First-principles data

formula; space group; case; method; remark; e-ph resistivity at 300 K (I ∥ ab) [μΩ·cm]; phonon resistivity ρ_ph parallel to c at T = 300 K [μΩ·cm]; total EPC strength λ; electronic mean free path ℓ at 300 K [nm]; measured
Ti2RuAl; P4/mmm; using the Ti2RuCu cell parameters; PBEsol; -; 37.84; 71.17; 0.569; 2.863; -
Y2C; R-3m; under biaxial strain of +4.5% in the (0001) plane; PBEsol; doubtful; 68.20; 206.6; 0.326; 2.612; unstrained Y2C (R-3m): resistivity = 446 μΩ cm (293 K)
VNbCN; P3m1; on the lattice of HfNbCN; PBEsol; -; 59.68; 54.91; 0.950; 1.903; -
hcp Re; -; at 5 GPa; r²SCAN; -; 15.74; 11.27; 0.791; 5.184; "Re (P63/mmc) at ambient pressure: resistivity = 17.5 μΩ cm (single crystal, in the basal plane, 275 K), electron–phonon coupling constant = 0.46 (by McMillan's formula, McMillan formula from Tc and Debye temperature); Re (hcp, P63/mmc) at ambient pressure: resistivity = 17.63 μΩ cm (single crystal, along c, 300 K)"
HfNbN; P3m1; using the HfMoN cell parameters; r²SCAN; -; 28.52; 21.78; 0.219; 11.97; -
Na2Au; I4/mcm; -; PBEsol; -; 10.06; 1.966; 0.193; 33.95; -
YNi2B2C; I4/mmm; under biaxial strain of -1% in the (001) plane; PBEsol; -; 29.98; 35.41; 0.670; 3.992; unstrained YNi2B2C (I4/mmm): resistivity = 50 μΩ cm (polycrystal, 300 K, four-probe), resistivity = 36 μΩ cm (single crystal, 300 K)
fluorite-type NiSi2; -; uniaxially strained by -0.75% along [001]; PBEsol; -; 10.99; 11.41; 0.272; 13.30; unstrained NiSi2 (Fm-3m): resistivity = 50 μΩ cm (approximate), resistivity = 50 μΩ cm
AuIn2; Fm-3m; (001) biaxial strain, ε_∥ = -3%, ε_⊥ = 0; r²SCAN; -; 5.860; 5.594; 0.333; 20.18; unstrained AuIn2 (Fm-3m): resistivity = 6.3 μΩ cm (273 K), resistivity = 8 μΩ cm (295 K, quoted from Jan et al.)
rock-salt SnAs; -; uniaxially strained by +1% along [001]; PBEsol; -; 7.598; 8.623; 0.485; 11.96; unstrained SnAs (Fm-3m): resistivity = 50 μΩ cm (298 K), electron–phonon coupling constant = 0.62 (by McMillan's formula, from transport and heat capacity measurements)
TaN; P-62m; -; PBEsol; -; 10.56; 10.82; 0.113; 33.61; resistivity = 128 μΩ cm (ε)
InTe-II; -; under biaxial strain of -2% in the (111) plane; r²SCAN; -; 23.15; 21.52; 0.761; 5.715; unstrained InTe (Fm-3m): electron–phonon coupling constant = 0.78 (polycrystal, by McMillan's formula, McMillan equation from Tc and calorimetric Debye temperature)
ZrB2; P6/mmm; using the TiB2 cell parameters; PBEsol; -; 2.424; 3.160; 0.096; 86.42; "unstrained ZrB2 (AlB2 type, P6/mmm): resistivity = 9.2 μΩ cm (293 K); unstrained ZrB2 (AlB2-type hexagonal, P6/mmm): resistivity = 10 μΩ cm (ceramic, 300 K, four-probe ac resistivity)"
Cu; Fm-3m; (001) biaxial strain, ε_∥ = -2.25%, ε_⊥ = 0; r²SCAN; -; 1.515; 1.508; 0.114; 43.73; unstrained Cu (Fm-3m): resistivity = 1.72 μΩ cm (bulk), resistivity = 1.724 μΩ cm (293 K, drawn), electron–phonon coupling constant = 0.13 (average over Fermi surface)
LaNi2Si2; I4/mmm; -; PBEsol; -; 32.45; 18.19; 0.457; 5.390; -
B2 YZn; -; uniaxially strained by -1.5% along [001]; PBEsol; -; 62.89; 77.93; 0.860; 1.934; unstrained YZn (β' (ordered beta-brass type), Pm-3m): resistivity = 30 μΩ cm (single crystal, 298 K, approximate value)